Calculated properties

* farringtonite Mg3(PO4)2 (P21/c): HSEsol ΔH$_{f}$ -2.83 eV/atom [measured: formation enthalpy -3780.7 kJ/mol (298 K)]
* hexagonal NbSi$_{2}$: HSE06 ΔH$_{f}$ -0.62 eV/atom [measured: formation enthalpy -138.1 kJ/mol (hexagonal, 298 K)]
* X2-Y2SiO5 (C2/c): r²SCANh ΔH$_{f}$ -3.69 eV/atom [measured: formation enthalpy -2868 kJ/mol (high-temperature drop solution calorimetry)]
* monoclinic aluminum bromide AlBr$_{3}$ (P2$_{1}$/c, #14): PET-OMat (a learned potential that was trained on PBE), at its own relaxed structure and not DFT's ΔH$_{f}$ -1.13 eV/atom [measured: formation enthalpy -125.8 kcal/mol, or -1.364 eV/atom (298 K)]
* monoclinic sodium titanium oxide Na$_{2}$Ti$_{3}$O$_{7}$ (P2$_{1}$/m, #11): HSE06 ΔH$_{f}$ -2.90 eV/atom [measured: formation enthalpy -850 kcal/mol, or -3.072 eV/atom (298 K)]
* spinel FeCr$_{2}$S$_{4}$: LDA ΔH$_{f}$ -0.58 eV/atom [measured: formation enthalpy -488 kJ/mol, or -0.723 eV per atom (at 298 K, by galvanic cell measurements)]
* monoclinic Zn$_{2}$P$_{2}$S$_{6}$ (C2/m, #12): HSE06+D3 ΔH$_{f}$ -0.53 eV/atom
* KEuSiS4 (P21): BEEF-vdW ΔH$_{f}$ -1.32 eV/atom
* trigonal Cs$_{3}$Bi$_{2}$I$_{6}$Cl$_{3}$ (P$\bar{3}$m1, #164): PBEsol ΔH$_{f}$ -1.14 eV/atom
* monoclinic silver vanadium oxide Ag$_{3}$VO$_{4}$ (C2/c, #15): revPBE+D3 ΔH$_{f}$ -0.96 eV/atom
* tetragonal thallium cadmium iodide Tl$_{4}$CdI$_{6}$ (P4/mnc, #128): HSEsol ΔH$_{f}$ -0.69 eV/atom
* Heusler Co2TiSn (Fm-3m): rev-vdW-DF2 ΔH$_{f}$ -0.38 eV/atom [measured: formation enthalpy -154 kJ/mol, or -0.398 eV/atom (powder, 298 K, high-temperature direct synthesis calorimetry)]
* lacunar spinel GaNb$_{4}$S$_{8}$: vdW-DF-cx ΔH$_{f}$ -1.11 eV/atom
* hexagonal Ce-Al compound Ce$_{3}$Al (P6$_{3}$/mmc, #194): rVV10 ΔH$_{f}$ -0.16 eV/atom [measured: formation enthalpy -108 kJ/mol (powder, 300 K, direct isoperibol calorimetry)]
* C15 LaRu$_{2}$: BLYP ΔH$_{f}$ -0.19 eV/atom
* orthorhombic Ag$_{8}$SnSe$_{6}$: r²SCAN (remark: it relaxed far from the starting structure) ΔH$_{f}$ -0.20 eV/atom [measured: formation enthalpy -320.4 kJ/mol (298 K, EMF)]